Simulation summary

Compound & Symmetry & Case & Theory & Remark & Result & experiment \\
\hline
F2IK & P63/mmc & (10-10) biaxial strain, ε = -1.5% & LDA+SOC & - & theoretical band gap 1.0 eV & - \\
Ba2ScO3 & Immm & -0.75% uniaxial strain along [001] & rev-vdW-DF2 & - & volume 19 Å³ per atom & - \\
PtSSe & C2/m & (100) biaxial strain, ε = +1.2% & r2SCAN+D3(BJ)-ATM+SOC & - & theoretical smallest direct gap 1.101 eV & - \\
AlGa5P4Sb2 & Pmm2 & - & PBE0 & - & theoretical band gap 1.7 eV & - \\
AlIn2NP2 & Cm & - & PBE0 & - & theoretical band gap 1.5 eV & - \\
Ag3Al3Pd & I4mm & - & EAM (force field) & - & highest zone-centre vibration of the computed cell 241.4 cm⁻¹ & - \\
TaCo2Al & Fm-3m & - & BEEF-vdW & - & magnetic moment 0.5 μB per atom & saturation moment per atom = 0.375 μB (L2_1) \\
FrI2Tl & R-3m & - & r²SCAN & - & mean electronic relative permittivity 3.597; long-wavelength refractive index (mean over directions) 1.897; birefringence (extraordinary less ordinary index) -0.070 & - \\
BaSi3Zn & I4mm & - & GGA-PBEsol & doubtful & Drude plasma energy (along c) 2.442 eV; resistivity times mean free path, ρλ (along c) 52.36 10⁻¹⁶ Ω m² & - \\
B1 CaO & - & - & r2SCAN+D4 & - & static dielectric constant 14 & static permittivity = 11.1 (infrared dielectric response) \\
SSn6Te5 & P-3m1 & (10-10) biaxial strain, ε = -4.5% & LDA & doubtful: differences from other cells or methods may come from unequal k-meshes, smearings or other settings & lowest optical phonon at the zone centre (negative if imaginary) 30.36 cm⁻¹ & - \\
Bi2CaO6Sr & R3 & - & r2SCAN+D3(BJ)-ATM & - & mean electronic relative permittivity 4.582; long-wavelength refractive index (mean over directions) 2.141; birefringence (extraordinary less ordinary index) 0.021 & - \\